DFT results

MoSTe (Cm), sheet, 2 layers | PBE+D3(BJ) | calculated lowest direct band-gap energy E<sub>dir</sub> 1.128 eV
Hf<sub>2</sub>ZrTiN<sub>4</sub>Br<sub>4</sub> (Fmm2), free-standing 2D crystal, layer count 2 | HSEsol (remark: doubtful) | EA 4.91 eV
Pd (Fd-3m) | DFT-PBEsol | calculated energy gap 0.00 eV [observed: Pd (phase not stated): band gap = 0 eV (a metal, no gap)]
D022 NbAl<sub>3</sub> | MACE-MPA-0 (machine-learned potential) | mean atomic volume 15.5 Å^3/atom
TaWO<sub>4</sub> (Cmmm), (100) surface, 3.5 Å thick | DFT-PBE | calculated energy gap 0.00 eV
Ru<sub>2</sub>Sb<sub>2</sub>TeS (P2<sub>1</sub>) | DFT-PBE | formation energy -0.32 eV per atom
α′-Ag<sub>3</sub>In (Pm-3m) | r2SCAN+rVV10 (remark: doubtful) | N(E) within ~0.4 eV of E<sub>F</sub> 0.302 states/eV per atom
zincospiroffite (Zn<sub>2</sub>Te<sub>3</sub>O<sub>8</sub>) | SCAN | calculated energy gap 3.60 eV [observed: band gap = 3.75 eV (single crystal, optical absorption)]